Computed values

According to MACE-MPA-0 (machine-learned potential), CoIr3Si4 (Pm) has an enthalpy of formation of -0.66 eV/atom.
At the PBE+D3(BJ) level, BaI2 (P-3m1) shows a softest optical mode frequency at q = 0 (negative if unstable) of 69.17 1/cm, a mean clamped-ion dielectric constant of 3.498, a direction-averaged n(0) of 1.870 and an optical anisotropy Δn (n_e − n_o) of -0.085.
At the PBEsol level, Zn5S4Te (I-4m2) (+1.5% biaxial strain in the (001) plane) shows a mean atomic volume of 21.0 Å³ per atom.
At the PBE level, MgPb3O4 (I4mm) (+2.25% isotropic strain within the (001) plane) shows an electron band mass of 0.46 mₑ.
At the TPSS level, a 2D form of BiInSe3 (+3% in-plane biaxial strain) (remark: doubtful) shows a CBM depth below vacuum of 4.90 eV.
At the PBEsol level, L10 FePt (P4/mmm) shows a mean atomic volume of 13.4 Å³ per atom. Measurements on it find a volume of 13.70 Å³/atom (diffraction).
According to PBEsol, ordered ZnS0.5Se0.5 (P3m1) ((0001) biaxial strain, ε_∥ = +4.5%, ε_⊥ = 0) (remark: doubtful) has a static dielectric constant of 11.3.
At the LDA level, h-boron nitride (-2.25% isotropic strain within the (0001) plane) shows an E_strain of 33.57 meV per atom and a ⟨σ_∥⟩ (tension positive) of -28.57 GPa.
At the PBE+D3 level, gamma-GaSe (R3m) (+1% biaxial strain in the (0001) plane) shows a mean atomic volume of 25.5 Å³ per atom. Experimentally, unstrained GaSe (P63/mmc) has a volume of 24.13 Å³/atom (diffraction).
According to WC, HfTa2MoC4 (R3m) (-1.5% axial strain in the [1-100] direction) has a N(E) within ~0.2 eV of E_F of 0.316 states/eV per atom.
According to PET-MAD-S 1.6 (machine-learned potential), HfNbCN (P4/mmm) has a Voigt–Reuss–Hill shear modulus of 148.4 GPa, a VRH-averaged elastic modulus E of 371.5 GPa, an elastic constant C11 of 458.7 GPa, an elastic constant C12 of 215.8 GPa, an elastic constant C13 of 91.59 GPa and an elastic constant C33 of 529.6 GPa.
At the CHGNet 0.3.0 (machine-learned potential) level, ordered Hf0.25Zr0.25Ti0.5O2 (C222) shows a mean atomic volume of 13.1 Å³ per atom.
At the RPBE level, La2YAl3O9 (Cmmm) shows a calculated bandgap of 3.32 eV.
According to PBE, ordered Sc0.8Al0.2N (C2/m) (remark: doubtful: the gap is so narrow that the bands may be inverted) has a hole effective mass (harmonic mean over directions) of 0.391 mₑ.
According to EAM (force field), Fe4Ni (Fmmm) has a softest optical mode frequency at q = 0 (negative if unstable) of 52.32 1/cm.
According to PBEsol, CdN2 (I4/mmm) (remark: doubtful) has a mean atomic volume of 57.4 Å³ per atom.